Calculated properties

beta-LiAg [Pm-3m] by PBE -> average DOS within approximately ±0.2 eV of the Fermi level 0.291 states/eV per atom, shear modulus (VRH average) 13.85 GPa, VRH Young's modulus 37.41 GPa, elastic constant C11 47.04 GPa, elastic constant C12 39.07 GPa, elastic constant C44 29.69 GPa
WGeSi [P4/nmm] by PBEsol -> average DOS within approximately ±0.2 eV of the Fermi level 0.168 states/eV per atom, shear modulus (VRH average) 170.2 GPa, VRH Young's modulus 401.3 GPa, elastic constant C11 393.5 GPa, elastic constant C12 124.9 GPa, elastic constant C13 99.39 GPa
Mo [Im-3m], +2% uniaxial strain along [111] by PBEsol -> cell length a 3.136 Å, ρ 10.34 g/cc, mean nearest-neighbour (NN) spacing 2.700 Å, minimum first-shell distance around Mo 2.700 Å, distance from Mo to its farthest first-shell neighbor 2.764 Å, ⟨ε⊥⟩ -0.670 % [expt.: unstrained Mo (bcc, Im-3m): a = 3.147 Å (high-purity compact metal), density 10.2 g/cm³ (298 K)]
Heusler LuPd2Sn by PET-OMAD-S (machine-learned potential) -> atomic volume 18.1 Å^3/atom [expt.: volume 18.34 Å³/atom (diffraction)]